Computed values

NiCuAl2 (P4/mmm), (110) surface, 8.3 Å film by revPBE (remark: doubtful: it includes the strain energy of another functional's geometry) => surface energy per unit area 1.14 J/m²
SnGeS4, sheet by PBEsol => electron effective mass 0.40 mₑ
MgIn3 (I4/mmm) by PBE => formation energy from the elements -0.04 eV/atom
ScTaO4 (Cmmm), neutral O vacancy (next to 2 Sc and 1 Ta), 24-atom cell, from the pure elements by SevenNet-l3i5 (machine-learned potential) => E_f 6.38 eV
PtPdF8 (C2) by LDA => calculated direct band gap 0.604 eV
Cu2AlInF8 (Immm) by PBE => mean Al–neighbor distance (6 nearest neighbors) 1.851 angstrom
PaSb2 (100) (P4/nmm), 4.3 Å thick film by MACE-MPA-0 (machine-learned potential) => surface energy per unit area 0.80 J/m²
CuPt-ordered Ga2PAs (R3m) by PBE (remark: doubtful: it includes the strain energy of another functional's geometry) => formation energy from the elements -0.37 eV/atom
Sn2S3Se (Cm), freestanding sheet, 3-layer by r2SCAN+D3(BJ) (remark: doubtful) => ionization potential 6.32 eV
rocksalt YN (001), 12.3 Å thick film by HSE06@PBE => ionization potential 3.93 eV
AlVC2 (11-20) (R3m), 4.9 Å thick film by PET-MAD-S 1.6+D3(BJ) (machine-learned potential) => surface energy per unit area 2.29 J/m²
Ag4WO4 (001) (I4/mmm), 4.8 Å thick film by PBE => EA 3.81 eV
HfTiO4 (100) (P-42_1m), 7.1 Å thick film by MACE-MPA-0 (machine-learned potential) => surface energy per unit area 0.86 J/m²
rocksalt ZrN (001) (Fm-3m), 15.9 Å thick film by PBEsol => surface energy per unit area 1.61 J/m²
HfSe2, neutral Se vacancy in a sheet, 36-atom cell by HSE06 => calculated max. energy gap near EF 1.250 eV, calculated E_LUMO − E_HOMO 0.102 eV, maximum site-projected spin moment 0.000 Bohr magnetons
Sc2TaNbN4 (11-20) (P-6m2), 7.7 Å thick film by PBE => mean nearest-neighbor separation 2.103 angstrom, extent of the slab's atomic coordinates along the surface normal 6.166 angstrom, minimum nearest-neighbour distance 1.966 angstrom
Rh2P (Fm-3m), neutral Rh-on-P antisite, 24-atom cell, Rh-rich by LDA (remark: doubtful: it includes the strain energy of another functional's geometry) => E_f 2.65 eV
Sc3CoC4 (Immm), (100) surface, 8.5 Å film by PW91 => calculated VBM–CBM gap 0.00 eV; vs expt.: bulk Sc3CoC4 (Immm): band gap 0 eV (a metal, no gap)
AlGa2As2Sb (P1) by PBE => mean Al–neighbor distance (4 nearest neighbors) 2.557 angstrom
WC-type TaC by revPBE => mean density of states in a window of roughly ±0.4 eV centred on EF 0.735 states/eV per atom
scrutinyite-type SnO2 (001), 13.1 Å thick film by LAK => calculated direct band gap 1.176 eV; vs expt.: SnO2 (Pbcn): band gap 3.74 eV (film, optical transmission)
PdNi3 (Pmmm) by MEAM (force field) => G_VRH 75.44 GPa, Young's modulus (Voigt–Reuss–Hill average) 199.5 GPa
HfZr2CN2 (Imm2), (010) surface, 6.9 Å film by PBE => mean density of states in a window of roughly ±0.2 eV centred on EF 0.302 states/eV per atom
TiVO4 (100) (Cmmm), 12.8 Å thick film by PBEsol (remark: doubtful: it includes the strain energy of another functional's geometry) => surface energy per unit area 0.49 J/m²